When FePb4S14Sb6 (P21/c) is measured, the volume is 24.27 Å³/atom (296 K, diffraction). When FePb4S14Sb6 in P21/c, No. 14 is calculated with BLYP (remark: it relaxed far from the starting structure), the volume is 28.9 Å3/atom.
In experiments on Cd2SnO4 (Pbam), the volume is 12.51 Å³/atom (diffraction). When Sr2PbO4-type cadmium orthostannate is calculated with optB86b-vdW, the volume is 12.8 Å3/atom.
Measurements on ZnCO3 (R-3c) find a volume of 9.39 Å³/atom (diffraction). When smithsonite (zinc carbonate) in R-3c, No. 167 is calculated with DFT-PBEsol, the volume is 9.3 Å3/atom.
When rhombohedral caesium germanium chloride in R3m, No. 160 is calculated with revTPSS, the volume is 33.2 Å3/atom.